Calculated properties

| Compound | Space group | System | measured | Functional | Result |
|---|---|---|---|---|---|
| HfTiN | Cmmm | +1.2% uniaxial strain along [001] | - | DFT (PBEsol) | unit-cell edge length a 6.941 Å; unit cell dimension b 7.453 Å; unit-cell edge length c 3.157 Å; calculated density 9.777 g cm⁻³; mean nearest-neighbour distance 2.119 Å; d_min(Ti–first shell) 2.090 Å |
| Ca₃Cu₂FeO₆ | #123 | +1.5% biaxial strain in the (001) plane | - | DFT (PBEsol) | V/N 12 Å^3/atom |
| IrTe2 | P-3m1 | +3% biaxial strain in the (0001) plane | unstrained IrTe2 (C2/m): band gap = 0 eV (a metal, no gap) | optB88-vdW | theoretical VBM–CBM gap 0.0 eV |
| wurtzite CdS | P63mc | -0.8% biaxial strain in the (0001) plane | - | DFT-LDA | E_strained − E_unstrained 1.144 meV atom⁻¹; mean in-plane normal stress in the tension-positive convention -0.837 GPa |
| alpha-germanium(II) sulfide | - | +2.4% biaxial strain in the (100) plane | unstrained GeS (Pnma): smallest direct gap = 1.59 eV (single crystal, 295 K, photoreflectance) | GW (G₀W₀@PBE) | theoretical lowest direct band-gap energy E_dir 1.929 eV |
| Pt₄Bi₇Sb | #146 | - | - | PET-MAD-S 1.6 (machine-learned potential) | K0 92 GPa |
| molybdomenite (lead(II) selenite) | - | -1.6% biaxial strain in the (001) plane | - | rVV10 | lowest ω_opt(Γ) (< 0 if imaginary) 51.14 cm^-1 |
| ordered In₀.₇₅Ga₀.₂₅Sb | #215 | - | - | SevenNet-0 (machine-learned potential) | empirically predicted hardness HV 1.887 GPa; speed of sound (longitudinal, polycrystalline) 3.151 km s⁻¹; polycrystalline transverse sound velocity 1.527 km s⁻¹; elastic Debye temperature θD 156.3 K |